Simulation summary

formula	symmetry	case	experimental value	method	remark	calculated band gap [eV]
Ag5Sn	P-62m	-2% biaxial strain in the (0001) plane	-	r2SCAN	-	0.00
Be3S3TeZn	R3m, no. 160	-	-	HSE06	-	2.44
PtS3SeSn	Cm, no. 8	+1% uniaxial strain along [001]	-	HSE06+D3(BJ)	-	1.15
Al7As5Sb2	R3m	at 1.5 GPa	-	HISS	-	1.25
orthorhombic InLaO3	Pnma, no. 62	-	-	r²SCAN0	-	5.62
InO3Sb	R3m, no. 160	at 6 GPa	-	MS-B86bl	-	3.51
RhRu	Pmmn, no. 59	on the lattice of RuPt	-	HSE06	-	0.00
N2YZr	P4/mmm, no. 123	-	-	HISS	-	0.00
MgTe4Zn3	Pm, no. 6	-	MgTe4Zn3 (alloy, F-43m): band gap = 2.4 eV (UV-vis-NIR transmittance)	HSE06	-	2.21
Al4SiSnTe2	I-4, no. 82	-	-	r²SCAN-L	-	1.22
AgAuS	P2_1/m, no. 11	+2% biaxial strain in the (100) plane, other dimensions held	-	r²SCAN+rVV10	-	0.56
ScCo2Sn	Fm-3m	+3% biaxial strain in the (001) plane	-	HSE06	-	0.00
gurimite (Ba3O8V2)	-	-1.5% biaxial strain in the (0001) plane	unstrained Ba3O8V2 (R-3m): optical gap = 3.57 eV (powder, diffuse reflectance edge)	HSE06	-	5.52
CoKO2	P4/nmm, no. 129	-2% biaxial strain in the (001) plane	-	LDA	not the ground state; doubtful: the gap is so narrow that the bands may be crossed or inverted	0.05
Nb2Ta3	R-3m, no. 166	-	-	r2SCAN	-	0.00
Ta7Pt	I4/mmm	-	-	HSE06	-	0.00
Li3NbS4	P-43m, no. 215	-	-	HSE06	-	3.81
C5Ta6	C2/m, no. 12	-	-	optB86b-vdW	-	0.00
GeSi5	I-4m2, no. 119	-	-	HSE06	-	1.14
V2MoTe6	C2/m	-2.25% uniaxial strain along [010], other dimensions held	-	HSE06+D3(BJ)	-	0.00
MgHfCoGa	F-43m	-	-	PBEsol+SOC	-	0.00
Al2MgSe4	P-42m, no. 111	-	-	HSE12	-	3.49
Ga4O8Si	C2/m, no. 12	+1.5% biaxial strain in the (001) plane	-	HISS	-	5.55
RhNiAs	F-43m	-	-	vdW-DF2	-	0.00